compound; space group; experimental value; method; average volume per atom [Å³/atom]
monoclinic SiC₃; C2; -; PET-MAD-S 1.6 (machine-learned potential); 7.7
orthorhombic AuRb₃Ge₄; Pmmn; volume = 32.68 Å³/atom (diffraction); MACE-MPA-0 (machine-learned potential); 34.0
rock-salt AgCl; -; volume = 21.33 Å³/atom (diffraction); GGA-PBE; 22.2
orthorhombic GaAl₃As₂N₂; Fmm2; -; GGA-PBEsol; 15.8
trigonal Co₂PdSi₆; P3̄m1; -; r²SCAN; 13.5
breithauptite (NiSb); P6₃/mmc; volume = 17.28 Å³/atom (diffraction); GGA-PBE; 17.6
SnSiC2; Cm; -; r²SCAN; 12.9
ferroelectric orthorhombic ZrO₂; -; volume = 11.28 Å³/atom (diffraction); SevenNet-l3i5+D3(BJ) (machine-learned potential); 11.6
monoclinic NbNaO₃; C2/c; NbNaO3 (Pbcm): volume = 11.88 Å³/atom (diffraction); r²SCAN; 13.8
CsAuO; I4/mmm; volume = 26.54 Å³/atom (diffraction); r2SCAN+rVV10; 26.0
C; Fmmm; volume = 8.74 Å³/atom (diffraction); rev-vdW-DF2; 8.8
monoclinic MoK₂O₄; C2/m; volume = 18.21 Å³/atom (diffraction); GGA-PBEsol; 18.0
SrSnO2; P21/c; -; SevenNet-l3i5+D3(BJ) (machine-learned potential); 17.1
monoclinic Ge₂Sb₂Te₅; Cm; -; PET-OMat-S (machine-learned potential); 32.3
cubic NbTaNaKO₆; F4̄3m; -; GGA-PBE; 12.8
orthorhombic AlGa₄Sb₅; Imm2; -; GGA-PBEsol; 28.7
trigonal Mo₂Nb; P3̄m1; -; PET-MAD-S 1.6 (machine-learned potential); 16.5
tetragonal Bi₂OSe₂; P4/nmm; -; GGA-PBEsol; 23.6
Si2CGe; R3m; -; GGA-PBEsol; 14.7
monoclinic SnGeO₄; P2₁/c; -; MACE-MPA-0 (machine-learned potential); 10.2
tetragonal HfSrO₃; -; -; PET-OMAD-S (machine-learned potential); 13.4
trigonal CuPtCo; P3m1; -; GGA-PBEsol; 12.6
tetragonal BiSnSr₂P₂; P4mm; -; GGA-PBE; 30.0
Al3BiAsSb; P3m1; -; r²SCAN; 28.0
La3YO4I4; I4mm; -; PBE+D3(BJ); 25.2
1T-HfS₂; -; -; PBE+D3(BJ); 21.6
SiC; Ama2; SiC (R3m): volume = 10.35 Å³/atom (diffraction); PET-OMat-S (machine-learned potential); 11.3
monoclinic Al₅PSbAs₃; Cm; -; GGA-PBEsol; 23.5
ilmenite-type TiZnO₃; R3̄; -; GGA-PBE; 10.7
monoclinic PtNi₂Ti₂Si; P2₁/m; -; GGA-PBE; 14.1
rhombohedral In₈PN₃As₄; R3m; -; GGA-PBEsol; 22.6
monoclinic As₂Se₃; C2/m; volume = 23.13 Å³/atom (diffraction); PBE+D3(BJ); 22.9